First-principles data

According to HSE06+D3, N1 Na1 Sn1 (P63mc, No. 186) has a ΔH_f of -0.17 eV/atom.
According to r²SCAN, Ba1 Na1 Sb1 (P4/nmm, No. 129) has a ΔH_f of -1.05 eV/atom.
According to GGA-PBE, Ba1 Pt1 (P63/mmc, No. 194) has a ΔH_f of -0.80 eV/atom.
At the GGA-PBE level, Ga1 Rh2 Te1 (P4/nmm, No. 129) shows a ΔH_f of -0.46 eV/atom.
At the HSE06+D3 level, Cu1 Sc1 Se2 (P3m1, No. 156) shows a ΔH_f of -1.32 eV/atom.
At the GGA-PBE level, SrAg2Ge2 (I4/mmm) shows a ΔH_f of -0.35 eV/atom.
At the r²SCAN level, Cu5 S6 Zn3 (Cm, No. 8) shows a ΔH_f of -0.54 eV/atom.
At the r²SCAN level, NaYCdF6 (Imm2) shows a ΔH_f of -3.49 eV/atom.
According to r²SCAN, ordered Mg0.5Zn0.5Ag (Fm-3m, No. 225) has a ΔH_f of -0.13 eV/atom.
At the GGA-PBE level, As3 Cs1 Pa2 (P-3m1, No. 164) shows a ΔH_f of -0.86 eV/atom.
At the BEEF-vdW level, Cu2 P2 Tl1 Y1 (P-3m1, No. 164) shows a ΔH_f of -0.59 eV/atom.
According to r²SCAN+rVV10, As1 S3 Tl1 Zn1 (Cmce, No. 64) has a ΔH_f of -0.53 eV/atom.
According to r²SCAN, Lu1 P2 Ru2 (I4/mmm, No. 139) has a ΔH_f of -1.08 eV/atom.
At the r²SCAN level, Ca1 Lu1 Pd2 (Fm-3m, No. 225) shows a ΔH_f of -0.78 eV/atom.
According to r²SCAN, Ge1 K2 O6 W1 (Fm-3m, No. 225) has a ΔH_f of -2.10 eV/atom.
According to r²SCAN, neptunium diantimonide (Cmce, No. 64) has a ΔH_f of -0.74 eV/atom.
At the r²SCAN+rVV10 level, germanium diiodide (R-3m, No. 166) shows a ΔH_f of -0.31 eV/atom. In the lab, GeI2 (P-3m1) shows a formation enthalpy of -88.002 kJ/mol (298 K).
At the r²SCAN+D4 level, cadmium chloride (P42/nmc, No. 137) shows a ΔH_f of -1.34 eV/atom. Experimentally, CdCl2 (C19, R-3m) has a formation enthalpy of -391.5 kJ/mol, or -1.353 eV/atom (298.15 K).
According to r²SCAN+rVV10, orthorhombic CaTiO3 (Pnma) has a ΔH_f of -3.51 eV/atom. When it is measured, the formation enthalpy is -1660.6 kJ/mol, or -3.4422 eV/atom (298 K).
According to r²SCAN, strontium hydride bromide (P4/nmm, No. 129) has a ΔH_f of -1.61 eV/atom.
According to r²SCAN, Al1 Li3 P2 (Cmce, No. 64) has a ΔH_f of -0.86 eV/atom.
At the r²SCAN+rVV10 level, C1 Cl2 La2 (Immm, No. 71) shows a ΔH_f of -1.73 eV/atom.
At the r²SCAN level, aluminium oxyhydroxide (Cmc21, No. 36) shows a ΔH_f of -2.49 eV/atom. As measured, it has a formation enthalpy of -2.576 eV/atom (powder, 298 K, high-temperature oxide-melt drop solution calorimetry).
According to r²SCAN+rVV10, Al4 As2 Ge1 I2 (C2221, No. 20) has a ΔH_f of -0.46 eV/atom.
At the HSE06+D3 level, yttrium oxybromide (P4/nmm, No. 129) shows a ΔH_f of -3.19 eV/atom.
According to r²SCAN, PuNi3-type YNi3 has a ΔH_f of -0.35 eV/atom.
According to r²SCAN, Hf1 Zr2 (Cm, No. 8) has a ΔH_f of -0.02 eV/atom.
According to r²SCAN, Co1 Ir1 P1 (P4/nmm, No. 129) has a ΔH_f of -0.41 eV/atom.
According to r²SCAN, B2 Ir2 Rb1 (I4/mmm, No. 139) has a ΔH_f of -0.32 eV/atom.
According to r²SCAN, spinel magnesium thioaluminate has a ΔH_f of -1.38 eV/atom.
According to r²SCAN+rVV10, Br2 Mo3 Se2 (P-1, No. 2) has a ΔH_f of -0.66 eV/atom.
At the r²SCAN level, Mg3Pt2AuIn3 (P-62m) shows a ΔH_f of -0.55 eV/atom.